DFT results

crystal	space group	case	method	volume [Å³/atom]	experimental value
white tin (tin)	-	-	r²SCAN	28	volume = 27.06 Å³/atom (298 K, diffraction)
rock-salt lead(II) telluride	-	-	r²SCAN+rVV10	34	volume = 33.73 Å³/atom (diffraction)
HgZnS2	P63mc	at 1.5 GPa	PET-MAD-S 1.6 (machine-learned potential)	22	-
Hf1 Se8 Zr3	P-4m2	under 1.5 GPa pressure	LDA	22	-
O6 Sb1 Sn2 V1	Amm2	-	r²SCAN	17	-
Pb5 S4 Se1	C2/m	(001)-plane biaxial strain: -1.5%	LDA	25	-
Cu2 Nb1 O6 Ta1	R3	under 6 GPa pressure	PET-OMAD-S (machine-learned potential)	11	-
Ag13 Mg3	P4mm	-	PET-OMAD-S (machine-learned potential)	17	-
C2 Si1 Ta1	P63mc	-	GGA-PBEsol	12	-
Al1 Ga2 N3	Cm	(001)-plane biaxial strain: +1.5%	GGA-PBEsol	11	-
ScInN2	R-3m	-1.5% uniaxial strain along [0001]	optB88-vdW	12	-
barium cadmium tantalate (Ba3CdTa2O9)	P-3m1	(0001)-plane biaxial strain: -0.75%	GGA-PBE	15	-
Li2NiAlO4	C2/m	+3% biaxial strain in the (001) plane	PET-OMat-S (machine-learned potential)	9	-
cubic cesium lead tribromide	Pm-3m	+2% uniaxial strain parallel to [110]	CHGNet 0.3.0 (machine-learned potential)	44	unstrained CsPbBr3 (Pm-3m): volume = 40.45 Å³/atom (diffraction)
Al1 Li1 O6 Pb2	P4/mmm	-	GGA-PBE	15	-
Mo1 N3 Nb1 Ti1	Imm2	-	PET-OMat-S (machine-learned potential)	10	-